{"formula": "Li₂SiF₆", "sg": "No. 136", "xc": "hybrid DFT (HSE06)", "computed minimum direct energy gap [eV]": 10.82}
{"formula": "Si: the Si(001) surface with 1 B and 2 Si added, structure d2da5a", "xc": "Our DFT code (PBEsol)", "energy relative to the initial configuration [eV]": -0.26}
{"formula": "Sb(PO₄)F₂", "sg": "No. 85", "xc": "DFT (r2SCAN)", "computed minimum direct energy gap [eV]": 4.81}
{"formula": "B4O5S", "sg": "P21/m", "xc": "DD-r²SCANH", "minimum direct energy gap less the fundamental gap with the dielectric-dependent hybrid DD-r²SCANH [eV]": 0.10}
{"formula": "Cl|Si1Ge2Si3|NC at +1% strain with 24.5×10¹² holes per cm²", "xc": "Our DFT code (LDA, rigid bands)", "Stark shift of E_g [meV]": 145}
{"formula": "4H-SiC", "case": "Sc_Si", "xc": "r²SCAN, against HSE06's band edges", "acceptor level position above E_v [eV]": 0.66, "deepest defect level measured from the nearest band edge [eV]": 0.66}
{"formula": "Li₂PbO₃", "sg": "No. 15", "xc": "DFT (r2SCAN)", "effective mass of electrons [m_0]": 0.39}
{"formula": "Pt₃Sn/Re(0001) under −1% strain at 200 °C", "xc": "VASP (RPBE)", "minimum site-exchange energy with the second layer [eV]": 1.05, "adsorbate–substrate stretch frequency of on-top CO [1/cm]": 421, "C-O stretch freq. (CO, top site) [1/cm]": 2060, "thermal desorption temperature [K]": 147, "surface coverage of adsorbed CO [ML]": 0.00}
{"formula": "NiRhBi6", "sg": "Pmc21", "xc": "DFT (r2SCAN)", "magnetization M [μB/atom]": 0.00}
{"formula": "solid solution of 15 mol% MoSe₂ in WSe₂, Ta-doped at a level of 10^20.5 cm⁻³, grown under hydrogen (10^−3 bar, 1100 °C, anion share 0.6) and thermally annealed at 775 °C", "xc": "Our DFT code (r²SCAN)", "log10 of the hole concentration in cm⁻³": 20.50, "log10 of the solubility limit in cm⁻³": 21.02, "solute supersaturation Δμ [eV]": -0.343}
{"formula": "Lu₂Ru(211) slab", "sg": "No. 140", "xc": "DFT-PBE", "electron work function [eV]": 2.76}
{"formula": "Ni3Pd2Sb6", "sg": "P3m1", "xc": "DFT (r2SCAN)", "E_f [eV per atom]": -0.26}
{"formula": "RuB2-type OsB₂", "xc": "r²SCAN+rVV10", "computed E_gap [eV]": 0.00, "observed": "band gap = 0 eV (orthorhombic, metallic, no gap)"}
{"formula": "ZrTiTe₆", "sg": "No. 6", "xc": "r²SCAN+rVV10", "interlayer slip barrier per unit area [meV Å⁻²]": 2.44, "interlayer slip barrier (harder-to-shear interface if there are two) [meV Å⁻²]": 2.44}
{"formula": "Hf4OS", "sg": "P63/mmc", "case": "(0001) surface, another cut", "xc": "DFT (r2SCAN)", "surface energy σ [J/m²]": 1.39}
{"formula": "WSe₂ containing 10^18 Ta atoms/cm³, grown at 1100 °C and anion richness 0.1 (0 = anion-poor, 1 = anion-rich)", "xc": "VASP (PBEsol with hybrid band edges)", "remark": "in holes, at the solubility limit", "doping limit in cm⁻³ (log10)": 20.84}
{"formula": "80 nm grain size Cu–0.16% Zr with Σ5(310) CSL boundaries", "xc": "Our DFT code (PBE) with saddles", "activation energy for host-metal diffusion in the solute-covered grain boundary [eV]": 1.35, "residual solute concentration in the matrix [at%]": 0.016, "ΔE (segregation) [eV]": -1.63, "common logarithm of the failure time t_f in hours": 6.35}
{"formula": "1.42-micrometre layer of AlGaAsP containing 1 × 10¹⁵ dopant atoms per cubic centimetre", "xc": "VASP (mBJ)", "breakdown voltage V_B [V]": 74.9, "E_th for electron-initiated impact ionization [eV]": 3.33, "drift velocity of electrons at the breakdown electric field [10⁷ cm/s]": 0.590}
{"formula": "Gd₂RuPd", "sg": "No. 38", "xc": "DFT (r2SCAN)", "crystal density [g/cm3]": 10.00, "E_compound − E_competing phases [meV per atom]": 93, "E_coh [eV per atom]": 5.10, "density of states at the Fermi level [per eV per atom]": 0.39}
{"formula": "MoNi2P3", "sg": "P-6m2", "xc": "DFT (r2SCAN)", "average volume per atom [Å^3/atom]": 13.0}
{"formula": "WS₂Cl₂", "sg": "No. 12", "xc": "hybrid DFT (HSE06)", "computed minimum direct energy gap [eV]": 1.90}
{"formula": "ThPb₄Bi(010) slab", "sg": "No. 63", "xc": "r²SCAN+rVV10", "surface energy σ [J/m²]": 0.47}
{"formula": "Ti4Ga2C3", "sg": "R-3m", "case": "interstitial He", "xc": "DFT (r2SCAN)", "binding energy of a single interstitial He atom [eV]": -1.28, "excess volume of the cell with one added He atom over the pristine cell [Å3]": 2.1, "ΔM_tot of the cell on adding one He atom [μ_B]": 0.00}
{"formula": "SnS, doped with 10^18.6 cm⁻³ Na, grown at 400 °C with anion share 1", "xc": "Our DFT code (r²SCAN)", "remark": "an upper limit", "log₁₀ of the charge carried by compensating defects in e per cm³": 12}